| formula | space group | system | theory | remark | result | experiment |
|---|---|---|---|---|---|---|
| InRbCs<sub>2</sub>F<sub>4</sub> | P2/m | - | PBEsol+D3(BJ) | doubtful | hole mass (harmonic mean over directions) 1.408 m_e | - |
| Al5PAs2Sb2 | Imm2 | - | PET-OMat-S (machine-learned potential) | - | shear modulus (Hill average) 35.83 GPa; Young's modulus (Hill average) 89.90 GPa; Poisson's ratio (Hill average) 0.255; Vickers hardness (empirical estimate) 5.411 GPa; longitudinal speed of sound in a polycrystal 5.456 km/s; transverse speed of sound in a polycrystal 3.131 km/s | - |
| TaNbAsBi | Pmm2 | - | DFT-r2SCAN | - | formation energy -0.1 eV/atom | - |
| rock-salt calcia | Fm-3m | biaxially strained by -2% in the (111) plane | MS0 | - | volume 14 Å³/atom | unstrained CaO (Fm-3m): volume = 13.95 Å³/atom (298 K, diffraction) |
| AlIn<sub>6</sub>As<sub>7</sub> | I-4m2 | - | AM05 | doubtful: it includes the strain energy of another functional's geometry | formation energy -0.3 eV/atom | - |
| In<sub>2</sub>AuSrGe | I4mm | - | PET-MAD-S 1.6 (machine-learned potential) | without LO-TO splitting | highest zone-center phonon 207 cm-1 | - |
| ordered Zn<sub>0.5</sub>Hg<sub>0.5</sub>SnAs<sub>2</sub> | I-4 | - | MACE-MPA-0 (machine-learned potential) | - | formation energy -0.1 eV/atom | - |
| cubic CdO2 | Pa-3 | - | r²SCANh+SOC | - | volume 12 Å³/atom | - |
| Al<sub>2</sub>S<sub>2</sub>Se | I4<sub>1</sub>md | - | DFT-r2SCAN | - | hole mass (harmonic mean over directions) 1.922 m_e; highest zone-centre vibration of the computed cell 505.8 cm⁻¹ | - |
| LuScSe2O6F2 | Pm | - | DFT-HSE06 | - | volume 15 Å³/atom | - |
| Cr<sub>7</sub>Mo | I4/mmm | biaxially strained by +1% in the (001) plane | DFT-PBEsol | - | volume 12 Å³/atom | - |
| Al<sub>2</sub>C | P-3m1 | - | PET-OMat-S (machine-learned potential) | - | volume 15 Å³/atom | - |
| ZrSrSi<sub>2</sub>O<sub>7</sub> | C2 | biaxially strained by +2% in the (001) plane | DFT-r2SCAN | - | volume 13 Å³/atom | unstrained ZrSrSi2O7 (P21/c): volume = 13.28 Å³/atom (295 K, diffraction) |
| calcium disulphide (CaS<sub>2</sub>) | Immm | - | r²SCAN+D3(BJ) | - | hole mass (harmonic mean over directions) 0.507 m_e | - |
| ordered RhBiSe<sub>0.5</sub>S<sub>0.5</sub> | P2<sub>1</sub> | - | DFT-HSE06 | - | mean distance from Se to its 4 nearest neighbours 2.567 Å; mean distance from S to its 4 nearest neighbours 2.516 Å | - |
| Cd3BeSeTe3 | Pmm2 | - | DFT-PBEsol | - | hole mass (harmonic mean over directions) 0.196 m_e; shear modulus (Hill average) 18.28 GPa; Young's modulus (Hill average) 48.61 GPa; Poisson's ratio (Hill average) 0.330; longitudinal speed of sound in a polycrystal 3.543 km/s | - |
| HgZnAgI<sub>5</sub> | P1 | - | DFT-r2SCAN | - | electron effective mass 0.48 m_e | - |
| NiCo<sub>3</sub>Rh<sub>2</sub> | C2/m | +1% strain applied along the [001] axis | DFT-r2SCAN | without LO-TO splitting | highest zone-center phonon 274 cm-1 | - |
| CaMg5As4 | P-3m1 | - | r²SCAN+rVV10 | - | volume 22 Å³/atom | - |
| Hf2SSe2Te | P3m1 | +0.75% uniaxial strain along [11-20] | rev-vdW-DF2 | - | calculated band gap 0.0 eV | - |
| B3N2P | I-4m2 | - | SCAN | - | volume 8 Å³/atom | - |
| VNbCl<sub>6</sub> | I4/mmm | - | DFT-PBEsol | not the ground state | density of states within about 0.4 eV of the Fermi level 0.629 states/eV per atom; highest zone-centre vibration of the computed cell 367.6 cm⁻¹ | - |
| FePt3 | P4/mmm | - | rVV10 | - | magnetic moment 0.0 μB/atom | Fe0.25Pt0.75 (alloy, Fm-3m): saturation moment per atom = 0.94 μB (4.2 K, magnetization) |
| eta-Sn<sub>4</sub>Au | Ccce | biaxially strained by +1.6% in the (010) plane | HISS+SOC | - | volume 25 Å³/atom | unstrained Sn4Au (Aea2): volume = 24.84 Å³/atom (diffraction) |